DFT-LDA gives KAgPCl6 (C2) (remark: doubtful: it relaxed to a cell whose proportions differ from the given one's by over 8%) an average volume per atom of 23.9 Å3/atom.
r2SCAN meta-GGA predicts that ordered Ge0.7Si0.3 (R3m) has a lattice constant a of 3.959 angstrom, a lattice parameter c of 48.44 angstrom, a density of 4.491 g cm⁻³, an average nearest-neighbor distance of 2.407 angstrom, a shortest Ge–neighbor distance in the first coordination shell of 2.404 angstrom and a maximum first-shell bond length around germanium of 2.458 angstrom.
DFT-LDA gives Ba3MgZn2Cu6 (C2/m) an average volume per atom of 21.1 Å3/atom.
r2SCAN meta-GGA gives Ga7NAs6 (I-4m2) a lattice constant a of 3.901 angstrom, a lattice parameter c of 38.22 angstrom, a density of 5.434 g cm⁻³ and an average nearest-neighbor distance of 2.366 angstrom.
r2SCAN meta-GGA predicts that Ta3Al5 (Pmmm) has an electron-phonon resistivity at 300 K of 22.0 μΩ cm.
DFT (PBEsol) gives NaAsF6 (R-3) (remark: without LO-TO splitting) a highest-frequency Γ mode without LO–TO splitting of 669 1/cm.
r2SCAN meta-GGA gives Ba4PTe2I (I4/mmm) a calculated energy gap of 1.10 eV.
SCAN gives SnSi5 (P3m1) a formation energy per atom of 0.12 eV atom⁻¹.
HSEsol predicts that MnCo2Pb (Fm-3m) (remark: doubtful; without LO-TO splitting) has a highest-frequency Γ mode without LO–TO splitting of 212 1/cm.
r2SCAN meta-GGA predicts that Ti2AgH2 (I4/mmm) (on the lattice of Ti2FeH2) has a lowest Γ-point phonon frequency excluding acoustic modes (imaginary reported as negative) of 182.8 1/cm.
r2SCAN meta-GGA gives SnSbAsO6 (P312) a density of 5.680 g cm⁻³, an average nearest-neighbor distance of 1.941 angstrom, a lattice constant a of 5.106 angstrom, a lattice parameter c of 5.328 angstrom and a mean bond length between the Sb site and its 6 nearest neighbours of 1.991 angstrom.
HSE06 hybrid DFT predicts that NbCuZn (P-6m2) (on the lattice of NbIrZn) has a DOS near EF (about ±0.2 eV) of 0.532 states/eV per atom and a ⟨vF⟩ of 3.634 10⁵ m/s.
DFT (PBEsol) predicts that Ba3SrI4Br4 (Pm) has an average electron effective mass of 0.51 m_0.
rVV10 gives AsP (P-3m1) (at 2 GPa) a lowest Γ-point phonon frequency excluding acoustic modes (imaginary reported as negative) of 44.88 1/cm.
As measured, SrAg5 (P6/mmm) has a volume of 21.47 Å³/atom (diffraction). DFT (PBEsol) gives SrAg5 (F-43m) an average volume per atom of 20.1 Å3/atom.
SevenNet-0 (machine-learned potential) predicts that CoPtSi4 (P4/mmm) (at 9 GPa) (remark: doubtful: it relaxed to a cell whose proportions differ from the given one's by over 8%) has an average volume per atom of 13.7 Å3/atom.
vdW-DF3-opt1 gives GaAl3Sb3As (R3m) (remark: doubtful: the gap is so narrow that the bands may be inverted) an average electron effective mass of 0.05 m_0.
HSE06 hybrid DFT gives W7Ag (C2/m) a DOS near EF (about ±0.2 eV) of 0.335 states/eV per atom.
r2SCAN meta-GGA gives MgLi4P2 (P42/mnm) (remark: doubtful: two programs disagree under PBEsol) a calculated min. direct gap of 0.507 eV.
Stillinger-Weber (force field) gives Hg6SeTe5 (P3m1) an average volume per atom of 32.7 Å3/atom.
r2SCAN meta-GGA gives CsKCdO2 (C2/m) a formation energy per atom of -1.21 eV atom⁻¹.
r2SCAN+rVV10 predicts that Co3PtN (Pm-3m) (+2% biaxial strain in the (001) plane) has a DOS near EF (about ±0.2 eV) of 0.753 states/eV per atom, a DOS spin polarization near EF of -78.87 % and a highest spin magnetic moment among all atomic sites of 1.826 μ_B.
MACE-MPA-0 (machine-learned potential) predicts that Y2ZnIn (P4/mmm) (-1.2% uniaxial strain along [001]) has a lowest Γ-point phonon frequency excluding acoustic modes (imaginary reported as negative) of 91.93 1/cm.
PET-OMat-S (machine-learned potential) predicts that TaNbSi2C4 (P3m1) (-3% biaxial strain in the (10-10) plane) has an average volume per atom of 12.0 Å3/atom.
r2SCAN meta-GGA predicts that Pb7Sn3 (C2/m) (+2% biaxial strain in the (001) plane, other dimensions held) (remark: without LO-TO splitting) has a highest-frequency Γ mode without LO–TO splitting of 70 1/cm.
DFT (PBEsol) predicts that Ga3NPAs (P3m1) (at 5 GPa) has a volumetric change of -4.839 %.
DFT (PBEsol) gives NbMo2 (P4/nmm) a lowest Γ-point phonon frequency excluding acoustic modes (imaginary reported as negative) of 96.29 1/cm, a ρph(300 K) in the ab plane of 5.636 μΩ cm, an e-ph resistivity at 300 K (I ∥ c) of 7.422 μΩ cm, an EPC constant λ of 0.322 and an electronic MFP λe (T = 300 K) of 14.61 nm.
DFT (PBEsol) predicts that arsenopyrite-type IrN2 (-1.2% biaxial strain in the (010) plane) (remark: without LO-TO splitting) has a highest-frequency Γ mode without LO–TO splitting of 919 1/cm.
PET-OMat-S (machine-learned potential) gives Zr2N (P-3m1) (remark: without LO-TO splitting) a highest-frequency Γ mode without LO–TO splitting of 472 1/cm.
DFT (PBEsol) predicts that cubic KTaO3 (-2% uniaxial strain along [111]) has a strain energy of 4.134 meV per atom and a σ (uniaxial, tension positive) of -5.217 GPa.
HSE06 hybrid DFT gives Zr2TaNbO8F2 (P2) a lowest Γ-point phonon frequency excluding acoustic modes (imaginary reported as negative) of 96.20 1/cm.
r2SCAN meta-GGA gives MgLi2SiTe4 (I-42m) (+2% uniaxial strain along [100], other dimensions held) a lowest Γ-point phonon frequency excluding acoustic modes (imaginary reported as negative) of 52.52 1/cm, a mean electronic dielectric constant ε∞ of 5.585 and a n∞ (orientational average) of 2.363.